Calculated properties

| compound | symmetry | system | method | remark | result | measured |
|---|---|---|---|---|---|---|
| orthorhombic IrNi3Cu4 | Cmm2 | - | GGA-PBEsol | - | aggregate compressional wave velocity V_P 5.292 km s⁻¹; transverse wave speed c_T in a polycrystalline solid 2.631 km s⁻¹; θ_D from elastic constants 390.9 K | - |
| rhombohedral CsNaTlBi | R3m | - | BEEF-vdW | - | formation energy per atom -0.31 eV/atom | - |
| tetragonal Nb3Ag | P4/nmm | - | HSE | - | atomic volume 17.8 Å3/atom | - |
| Rb2SBr4 | I4/mmm | - | HSE | - | calculated E_gap 3.13 eV | - |
| FeCoIn | P63/mmc | - | r²SCAN | - | atomic volume 14.4 Å3/atom | - |
| tetragonal Sr2ScTaO6 | P4/mmm | +0.5% axial strain in the [001] direction | GGA-PBEsol | - | E(ε) − E(0) 0.225 meV/atom; uniaxial stress (tension positive) 1.393 GPa | - |
| monoclinic LiCdInSe3 | Cm | under biaxial strain of +2% in the (010) plane | rSCAN | - | calculated minimum direct band gap 1.389 eV | - |
| orthorhombic ordered Mg0.25Cd0.75Te | Amm2 | - | GGA-PBEsol | - | energy relative to the ordered I-42m structure -0.309 meV/atom | - |
| trigonal GaAl3SbAs3 | P3m1 | - | PET-OMat-S (machine-learned potential) | - | C44 28.59 GPa; Poisson's ratio ν_H in the Hill approximation 0.260; Vickers hardness (empirical model) 5.013 GPa; aggregate compressional wave velocity V_P 5.002 km s⁻¹; transverse wave speed c_T in a polycrystalline solid 2.849 km s⁻¹; θ_D from elastic constants 321.4 K | - |
| monoclinic Cd3Sn3Se5Te | C2/m | using the Pb3Sn3Se5Te cell parameters | HSEsol | - | calculated E_gap 0.00 eV | - |
| monoclinic Ga2Se3S2 | Cm | - | r²SCAN | doubtful | m_e* 0.31 m₀ | - |
| monoclinic Ti2Al2C3 | C2/m | [001]–[010] shear strain: +4.5% | GGA-PBEsol | - | density of states within about 0.2 eV of the Fermi energy 0.365 states/eV per atom; E(ε) − E(0) 6.860 meV/atom; shear component of the stress tensor 4.362 GPa | - |
| triclinic C16H12N2O8PtS4 | P-1 | under an applied pressure of 2 GPa | rVV10 | - | atomic volume 10.3 Å3/atom | C16H12N2O8PtS4 (P-1) at ambient pressure: volume 11.49 Å³/atom (173 K, diffraction) |
| monoclinic C2H12Ga2N2 | P2_1/c | under an applied pressure of 1 GPa | HSE12s | - | calculated minimum direct band gap 6.060 eV | - |
| tetragonal Ga2Se2Te | I4_1md | (001) plane strained biaxially by +1.5%, remaining dimensions unchanged | r²SCAN | doubtful | m_e* 0.44 m₀ | - |
| alpha-tetrathiafulvalene (C6H4S4) | P2_1/c | - | r²SCAN+D3(BJ) | - | atomic volume 13.5 Å3/atom | volume 14.38 Å³/atom (290 K, diffraction) |
| BaVI4 | P2/m | spins up-up-down | rev-vdW-DF2 | - | mean nearest-neighbor separation 2.975 Å | - |
| Yb4SiSe3 | P2/c | - | HSE | doubtful | density of states within about 0.4 eV of the Fermi energy 0.620 states/eV per atom | - |
| hexagonal ZnPbTi4N2 | P-6m2 | - | rev-vdW-DF2 | - | density of states within about 0.2 eV of the Fermi energy 0.623 states/eV per atom | - |
| rhombohedral ordered Cd0.6Hg0.4Se | R3m | - | r²SCAN | - | formation energy per atom -0.55 eV/atom | - |
| monoclinic SbP3N4 | Cm | - | RPA@r²SCAN | - | formation energy per atom 0.24 eV/atom | - |
| monoclinic Cs2RbTl3I6 | C2/m | under biaxial strain of -3.6% in the (001) plane | HSE | - | longest Cs–X distance (X = first-shell neighbor) 3.810 Å; strain component in the direction normal to (001) 4.324 % | - |
| orthorhombic BeZnSeTe | Pmm2 | (010) plane strained biaxially by -3%, remaining dimensions unchanged | r²SCAN | - | lowest q = 0 optical phonon frequency ν_opt (minus sign if imaginary) 83.71 cm-1; mean electronic dielectric constant ε_∞ 6.812; orientationally averaged refractive index in the long-wavelength limit 2.610 | - |
| tetragonal Li2Bi2O2SSe | P4mm | - | rev-vdW-DF2 | doubtful | directionally averaged hole effective mass (harmonic mean) 0.779 m₀ | - |